Crystal & Space group & Functional & Remark & Result & observed \\
\hline
Sc2AgTiN4 & P-6m2 & DFT (PBEsol) & - & electronic density of states near the Fermi level (within about 0.2 eV) 0.202 states/eV per atom & - \\
ScYAl$_2$N$_4$ & Pm & MACE-MPA-0 (machine-learned potential) & - & Hill shear modulus 59.46 GPa; VRH Young's modulus 156.1 GPa; Poisson's ratio (Voigt–Reuss–Hill average) 0.313; speed of sound (longitudinal, polycrystalline) 7.521 km s⁻¹; transverse sound velocity v$_t$ of the polycrystalline aggregate 3.926 km s⁻¹; Debye temperature derived from elastic moduli 554.4 K & - \\
ordered Ge$_{1.5}$Si$_{1.5}$N$_4$ & R3 & vdW-DF-cx & doubtful & hole effective mass (harmonic mean over directions) 1.488 mₑ & - \\
Ag2TaNbO6 & R3 & DFT (PBE) & without LO-TO splitting & top zone-centre optical mode 865 cm⁻¹ & - \\
SrZrSi$_2$ & Amm2 & DFT (PBE) & doubtful: it includes the strain energy of another functional's geometry & formation energy per atom -0.42 eV/atom & - \\
EuGeN$_2$ & P3m1 & SCAN & - & total magnetic moment per atom 1.69 μ_B/atom & - \\
double perovskite strontium copper tellurate & - & DFT (PBEsol) & doubtful: the gap is so narrow that the bands may be inverted & conduction-band effective mass 2.14 mₑ & - \\
ordered MoS$_{1.5}$Se$_{0.5}$ & P3m1 & r²SCAN+rVV10 & - & calculated bandgap 0.78 eV & MoS1.5Se0.5 (alloy, P63/mmc): optical gap 1.79 eV (1 layer, photoluminescence) \\
Ta3PtSi4 & Pm & DFT-LDA & - & electronic density of states near the Fermi level (within about 0.2 eV) 0.503 states/eV per atom & - \\
CrMoN$_2$ & Cm & DFT (r2SCAN) & - & electronic density of states near the Fermi level (within about 0.2 eV) 0.525 states/eV per atom; mean Fermi speed 3.945 10⁵ m/s & - \\
RbLaPb$_2$O$_6$ & P4/mmm & MACE-MPA-0 (machine-learned potential) & - & formation energy per atom -1.72 eV/atom & - \\
Sr$_2$SCl$_2$ & Ibam & PET-MAD-S 1.6+D3(BJ) (machine-learned potential) & - & cell volume per atom 32.2 Å3/atom & - \\